Calculated properties

* HfZrV4 (space group F-43m, No. 216): optB88-vdW density of states within about 0.4 eV of the Fermi level 1.848 states/eV per atom
* Sn2TeSe6, neutral antisite Se on the Sn sublattice (SeSn) in a sheet, 27-atom cell: LDA electron affinity 5.04 eV
* AgNCO (space group Cmcm, No. 63), Cl-for-O substitution (ClO), 12.5% Cl: HSE06+D3(BJ) calculated widest gap near the Fermi level 2.754 eV, calculated gap between filled and empty levels 0.668 eV, net spin moment of the cell 1 μB, largest spin moment on one atom 0.267 μB; vs experimental value: undoped AgNCO (Cmcm): optical gap = 4.0 eV (optical)
* Hf3Ti2W (space group Cmmm, No. 65): r2SCAN mean distance from Hf to its 12 nearest neighbours 3.059 Å
* Ta7Mo (space group R-3m, No. 166), neutral Ta-site vacancy (VTa) (next to 3 Mo and 11 Ta), 32-atom cell: PBEsol density of states within about 0.4 eV of the Fermi level 1.162 states/eV per atom
* HfMnPd6 (space group P6_3/mmc, No. 194): WC (remark: doubtful: it includes the strain energy of another functional's geometry) energy of formation -0.56 eV/atom
* Sc6Au5Ga (space group C2/m, No. 12): r2SCAN density of states within about 0.4 eV of the Fermi level 0.666 states/eV per atom
* Ti10Ge3Si3 (space group P-62m), neutral Ti vacancy (5-fold site), 32-atom cell, from the pure elements: PET-OMat-S (machine-learned potential) defect formation energy 3.09 eV
* CrNi5Zn4(110) slab (space group P4/mmm, No. 123), 5.5 Å film: r2SCAN net moment 0.38 μB/atom
* Ca2MgCu2 (space group P-3m1), Pb substituting for Mg, 1 in 6: HSE06 density of states within about 0.4 eV of the Fermi level 0.548 states/eV per atom
* RbFeS2O8 (space group P-3): r2SCAN-L (remark: not the ground state) largest spin moment on one atom 4.056 μB
* SbBO3 (space group P-1, No. 2), 2D sheet, 1 layer: HSE06+D3(BJ) calculated band gap 4.61 eV
* Ba4O3 (space group P-43m, No. 215), Ca-for-Ba substitution (CaBa), 1 in 16: r2SCAN lattice constant a 6.012 Å, mean distance from the doped site to its 3 nearest neighbours 2.279 Å, change in volume per atom -2.395 %
* ZnV2O4 (space group I41/amd), Bi substituting for V, 1 in 8: PBEsol lattice constant c 8.487 Å, mean distance from the doped site to its 6 nearest neighbours 2.288 Å, change in volume per atom 4.522 %
* LaZrNi4Ga2 (space group P-6m2, No. 187): r2SCAN lattice constant a 4.124 Å, lattice constant c 8.769 Å
* Co2Al5 (space group P6_3/mmc, No. 194), Mn-for-Co substitution (MnCo) (6-fold site), 1 in 8: r2SCAN substitution energy 1.71 eV
* Ba4SiGe (space group R-3m), neutral Ba vacancy (next to 3 Ge and 1 Si), 24-atom cell: optB88-vdW (remark: doubtful) net spin moment of the cell 0.495 μB, largest spin moment on one atom 0.045 μB
* Ga4B3P7 (space group Cm), neutral P vacancy (site 6 of 7), 42-atom cell, from the pure elements: r2SCAN+D3(BJ) defect formation energy 2.94 eV
* Mg2PtSn (space group P63/mmc), (11-20) surface, 11.5 Å film: rMS-RPBEl (remark: doubtful) density of states within about 0.2 eV of the Fermi level 0.255 states/eV per atom
* L12 CrPt3 (space group Pm-3m, No. 221), Cu-for-Cr substitution (CuCr), 1 in 8: r2SCAN (remark: doubtful) substitution energy 0.76 eV
* RuIrO4(010) slab (space group Cmmm, No. 65), 6.3 Å film: LDA (VWN) (remark: doubtful: it includes the strain energy of another functional's geometry) surface energy 1.70 J/m2
* GdY3Cu2O8 (space group Amm2): PBEsol energy of formation -2.75 eV/atom
* MgLa2Y (space group I-4m2), (100) surface, 7.4 Å film: r2SCAN+rVV10 work function 3.07 eV
* MoCo8 (space group I4/mmm), (001) surface, 3.5 Å film: r2SCAN (remark: doubtful: the cell isn't fully relaxed) surface energy 2.46 J/m2
* GaAl7P8 (space group P3m1, No. 156), neutral antisite Al on the Ga sublattice (AlGa), 64-atom cell, from the pure elements: MACE-MPA-0+D3(BJ) (machine-learned potential) defect formation energy -0.33 eV
* Hg3SSe2 (space group Cm, No. 8): PBE0-1/3 calculated widest gap near the Fermi level 1.170 eV, calculated gap between filled and empty levels 1.170 eV
* α-dicobalt silicide: r2SCAN density of states within about 0.4 eV of the Fermi level 0.676 states/eV per atom, spin polarisation near the Fermi level -30.31 %, largest spin moment on one atom 1.012 μB
* CsLiCdO2 (space group C2/m): vdW-DF-C09 mean electron mass 0.33 m_e
* MoSi2-type Cr2Al, Zn-for-Cr substitution (ZnCr), 1 in 18: r2SCAN+rVV10 density of states within about 0.4 eV of the Fermi level 0.684 states/eV per atom
* La2HfO5 (space group C2/c, No. 15), neutral Hf interstitial (Hf_{i}), 48-atom cell: vdW-DF-cx calculated widest gap near the Fermi level 2.592 eV, calculated gap between filled and empty levels 0.126 eV
* Au4CuGa(100) slab (space group Cmmm, No. 65), 8.3 Å film: r2SCAN density of states within about 0.2 eV of the Fermi level 0.280 states/eV per atom
* SrMg9Y2 (space group R-3m, No. 166), neutral Y-site vacancy (VY), 48-atom cell: PBEsol density of states within about 0.4 eV of the Fermi level 0.815 states/eV per atom